monoclinic K3NaN4F2 in Cm / DFT-PBEsol / compression modulus: 28 GPa
orthorhombic silicon(IV) oxide in Ama2 / DFT-PBEsol / compression modulus: 23 GPa [experiment: SiO2 (amorphous, fused silica): bulk modulus = 36.6 GPa]
monoclinic ZnCdGa4O8 in C2/m / GFN1-xTB (tight binding) / compression modulus: 97 GPa
rhombohedral CaBi2HfO6 in R3 / DFT-PBEsol / compression modulus: 93 GPa
cubic Lu3FeSb in Pm-3m / PET-OMat-S (machine-learned potential) / compression modulus: 55 GPa
NaLuAs2O7 in C2 / DFT-PBEsol / compression modulus: 83 GPa
L12 scandium trialuminide in Pm-3m / DFT-r2SCAN / compression modulus: 94 GPa [experiment: bulk modulus = 91.5 GPa (L12 ordered cubic, 298 K)]
K3NaZn2Se4 in Cm / DFT-PBEsol / compression modulus: 25 GPa
monoclinic Zn3Al in C2/m / DFT-PBEsol / compression modulus: 83 GPa
rhombohedral NbIr3 in R-3m / PET-OMAD-S (machine-learned potential) / compression modulus: 304 GPa
trigonal LiRhS2 in P-3m1 / PET-MAD-S 1.6 (machine-learned potential) / compression modulus: 79 GPa
Ni3Au2Bi in P-6m2 / SevenNet-0 (machine-learned potential) / compression modulus: 117 GPa